DFT results

AsTeI (space group P3m1) was studied in r2SCAN+rVV10, where its mh* along the heaviest direction equals 0.95 m_0, its splitting between the top two valence bands at the VBM equals 0.73 eV, its closest approach in energy of the next band to the lowest conduction band in the vicinity of the CBM equals 0.31 eV, its minimum VB1–VB2 splitting over states near the VBM equals 0.60 eV, its highest conduction- or valence-band effective mass m* in any direction equals 0.95 m_0 and its maximum DOS mass md* of the two carrier types equals 3.14 m_0. Ag4Br5Cl (space group Cm) was studied in r2SCAN+rVV10, where its formation energy per atom equals -0.4 eV per atom. Within HSE06, Ca2HgAs2 (space group No. 36) is found to have a calculated band gap Eg of 0.9 eV. chalcopyrite ZnSiP2 (space group I-42d) was studied in r2SCAN+rVV10, where its theoretical density equals 3.44 g/cm^3, its signed distance to the hull of all other phases (positive above) equals -161 meV/atom and its cohesive energy Ec equals 3.79 eV per atom. In experiments on ZnSiP2 (I-42d), the density is 3.39 g/cm³ (X-ray). BaNiSn3 (space group No. 107) was studied in r2SCAN, for the best-conducting or the mean polarisation, where its lowest plasmon energy for the most conductive or the average polarisation equals 11.81 eV. Pd3InBiSe2 (space group No. 166) was studied in r²SCAN, where its average volume per atom equals 21 Å³/atom. Within r2SCAN+rVV10, MgBe2Cl6 (space group No. 5) is found to have an average volume per atom of 21 Å³/atom. ReAlSi (space group No. 42) was studied in r²SCAN, where its theoretical density equals 9.94 g/cm^3, its signed distance to the hull of all other phases (positive above) equals 36 meV/atom and its cohesive energy Ec equals 5.70 eV per atom. Within HSE06, SrZnO2 (space group No. 152) is found to have a calculated minimum direct energy gap of 3.86 eV. Measurements on SrZnO2 (Pnma) find a band gap of 3.95 eV (nanostructure, optical absorption edge). Within PBEsol with the coupling to phonons, Hf4MoPd (space group P4/mmm) is found to have an electronic specific heat coefficient γ of 33.86 mJ/(mol K²). Within a calculation of masses (PBEsol's bands fitted to HSE06's, without spin-orbit coupling), SrMgCdP2 (space group No. 156) is found to have an assured electron density-of-states effective mass (HSE06) of 0.24 m_0 and a HSE06-calculated limited DOS effective mass of electrons of 0.24 m_0. Within r2SCAN+rVV10, Bi3O2SI3 (space group No. 99) is found to have a splitting between the top two valence bands at the VBM of 0.56 eV, a closest approach in energy of the next band to the lowest conduction band in the vicinity of the CBM of 0.81 eV, a minimum VB1–VB2 splitting over states near the VBM of 0.11 eV and a larger of the average electron and hole effective masses of 0.53 m_0. PbPdF4 (space group No. 140) (temperature: 300) was studied in Boltzmann equation in r2SCAN, where its κl,avg at T = 300 K (r²SCAN) equals 1.9 W/mK. Within r²SCAN, TaMn2B4 (space group No. 71) is found to have an RMS Fermi velocity vF,rms of 4.75 10⁵ m/s and a majority-minus-minority spin difference in the squared Drude plasma frequency Δ(ω_p²) of -2.0 eV². K2Ag2SnTe4 (space group No. 42) was studied in r2SCAN+rVV10, where its ferroelectric double-well depth equals 38.7 meV/atom and its barrier height ΔE for switching the polarization from +P to −P equals 38.7 meV/atom. Within r²SCAN, LiNiAs (space group No. 62) is found to have a formation energy per atom of -0.6 eV per atom.